Calculated properties

With G0W0 with spin-orbit coupling, we obtain for Cs2HfF6 in P-3m1, #164 a computed energy gap of 11.62 eV.
Calculations on NaMg(SO4)F in C2/c with DD-r2SCANH yield a computed energy gap of 10.84 eV.
With HSE06 hybrid DFT, we obtain for MgSb2O6 in P-31m, #162 a computed minimum direct energy gap of 4.31 eV. When MgSb2O6 (P42/mnm) is measured, the optical gap is 4.3 eV (powder, optical).
With r2SCAN meta-GGA, we obtain for CsGaMo2O8 in P-3, #147 a cell volume per atom of 17.9 Å³ per atom.
Calculations on AgAsSe2 in Pbam, #55 with HSE06 hybrid DFT yield a computed energy gap of 0.00 eV. Experimentally, AgAsSe2 (rocksalt (B1), Fm-3m) has a band gap of 0.9 eV.
Calculations on Th3Os3Ir4B2 in R3m, #160 with r2SCAN meta-GGA yield a computed energy gap of 0.00 eV.
Calculations on RbPF6 in Cmc21, #36 with r2SCAN meta-GGA yield a cell volume per atom of 16.3 Å³ per atom.
With DFT (PBE), we obtain for GdPt3 in Pm-3m, #221 a cell volume per atom of 17.8 Å³ per atom. Experiment gives it a volume of 17.12 Å³/atom (diffraction).
With DFT (PBE), we obtain for La2MgHfO6 in Fm-3m, #225 a net spin moment of 0.00 μ_B/atom.
Calculations on FeSi-type RuSi with HSE06 hybrid DFT yield a computed energy gap of 0.74 eV. When it is measured, the band gap is 0.26 eV (electrical transport).
Calculations on La3SbSe3 in C2, #5 with HSEsol yield a computed energy gap of 0.73 eV.
Calculations on AlPO4 in P-42m with r2SCAN meta-GGA yield a cell volume per atom of 11.8 Å³ per atom. As measured, AlPO4 (P3121) has a volume of 12.89 Å³/atom (diffraction).
With r2SCAN meta-GGA, we obtain for BaSrYTaO6 in F-43m, #216 a net spin moment of 0.00 μ_B/atom.
Calculations on Lu5IrPb4 in P4/mcc, #124 with r2SCAN meta-GGA yield an E_form of -0.54 eV per atom.
With DFT (PBE), we obtain for Zn2BeO3 in Cmc21, #36 a K0 of 152 GPa.
Calculations on Sc2BC2 in I4/mmm, #139 with DFT (PBE) yield a K0 of 139 GPa.
With r2SCAN meta-GGA, we obtain for NbV2O6 in P42/mnm, #136 a largest site-resolved magnetic moment of 1.17 Bohr magnetons, a magnetic polarization J of 0.37 T and an absolute spin polarisation at the Fermi level of 100 %.
With r2SCAN+rVV10, we obtain for ZrS2Br2 in C2/m an E_form of -1.38 eV per atom.
Calculations on Sr2Fe3O3S2 in Pbam, #55 with r2SCAN meta-GGA yield a current spin polarization along the optimal direction of 0.0 %, a largest altermagnetic splitting between spin-up and spin-down bands of 0.00 eV, an average AM spin splitting of 0.000 eV and an altermagnetic (AM) stabilisation energy ΔE = min(E_non-AM) − min(EAM) of -49.5 meV per magnetic atom.
Calculations on SrIrSn in P4/nmm, #129 with DFT (PBE) yield a crystallographic density Dx of 8.47 g/cm3, an E_hull (compound itself excluded from the hull) of 30 meV per atom, a crystal binding energy relative to isolated atoms of 4.50 eV per atom and a DOS at the Fermi level of 0.58 per eV per atom.
Calculations on TlHgF3 in Pnma with r2SCAN meta-GGA yield a crystallographic density Dx of 9.01 g/cm3, an E_hull (compound itself excluded from the hull) of 35 meV per atom and a crystal binding energy relative to isolated atoms of 2.76 eV per atom.
With DFT (PBE), we obtain for Zr3Zn in Pm-3m, #221 an E_form of -0.14 eV per atom.
With r2SCAN+rVV10, we obtain for TeOF2 in P21, #4 a crystallographic density Dx of 5.16 g/cm3, an E_hull (compound itself excluded from the hull) of -6 meV per atom and a crystal binding energy relative to isolated atoms of 3.65 eV per atom.
With HSE06 hybrid DFT, we obtain for Cd2OS in Pmn21, #31 an E_form of -0.83 eV per atom.